| crystal | symmetry | functional | calculated band gap [eV] | observed |
|---|---|---|---|---|
| cubic Fr6BaF8 | Fm-3m, no. 225 | r²SCAN | 5.26 | - |
| triclinic C11H7NO2 | P-1, no. 2 | r²SCAN+rVV10 | 1.93 | - |
| NiRh4Ir2Pt2 | C2/m | r²SCAN | 0.00 | - |
| tetragonal BaLaMgRuO6 | I-4, no. 82 | HSE | 2.48 | - |
| Ag2FeSn3Se8 | R-3m | r²SCAN | 0.00 | - |
| SrMn2As2 | I4/mmm | HSE | 1.04 | - |
| tetragonal ZnIn2Sn | P4/mmm, no. 123 | HSE | 0.00 | - |
| triclinic C14H30O22S2Zn | P-1, no. 2 | HSE | 3.87 | - |
| monoclinic KSbSeS | C2, no. 5 | HSE | 1.92 | - |
| triclinic copper(II) nitrate | P-1, no. 2 | HSE | 3.35 | - |
| Hf3Pt4Bi2Sb2 | I-42m | HSE | 0.69 | - |
| Zr2Mn4Fe3C3 | C2/c | r²SCAN | 0.00 | - |
| LiAcNpO5 | C2/c | HSE | 3.86 | - |
| rhombohedral PbBi2MgO6 | R3, no. 146 | r²SCAN | 2.53 | - |
| rhombohedral Y3Ni8Pd | R3m, no. 160 | r²SCAN | 0.00 | - |
| hexagonal indium monotelluride | P-6m2, no. 187 | GW (G0W0@r²SCAN) | 1.26 | InTe (tetragonal TlSe-type, I4/mcm): band gap = 0.4 eV (77 K, scanning tunnelling spectroscopy) |